DFT results

rhombohedral CrBr3, 2D slab, 2 monolayers by r2SCAN+rVV10 => calculated band gap 2.04 eV; vs expt.: bulk CrBr3 (R-3): optical gap = 1.68 eV (4.2 K, optical absorption)
Nowotny–Juza LiCdAs by HSE => calculated band gap 0.60 eV
Ru2CoPtAl4 (110) (P4/mmm, no. 123), 4.2 Å slab by GGA-PBEsol => calculated band gap 0.00 eV
Bi2SbGaTe6 (Cm), sheet, 1 layer by rev-vdW-DF2 => calculated band gap 0.25 eV
delta′-LiAl3 (111) (Pm-3m, no. 221), 20.9 Å slab by r²SCAN => calculated band gap 0.00 eV
IrPtSi2 (P21/m, no. 11) by SCAN => calculated band gap 0.00 eV
GaBAl2As2Sb2 (Cm) by DFT-LDA => calculated band gap 0.16 eV
Al2AsSb (11-20) (R3m, no. 160), 8.5 Å slab by GGA-PBE => calculated band gap 0.93 eV
SnGe5 (100) (C2/m, no. 12), slab thickness 12.5 Å, H-passivated by HSEsol (remark: doubtful: the step to a band edge, which was taken from another method's bands, may not hold here) => calculated band gap 0.76 eV
VWCN (R3m, no. 160) by r2SCAN+rVV10 => calculated band gap 0.00 eV
Ca2SbCl (11-20) (P3m1, no. 156), 9.2 Å slab by HSE06@PBE => calculated band gap 1.91 eV
CdAs (010) (Pbca, no. 61), 7.8 Å slab by HSE => calculated band gap 1.29 eV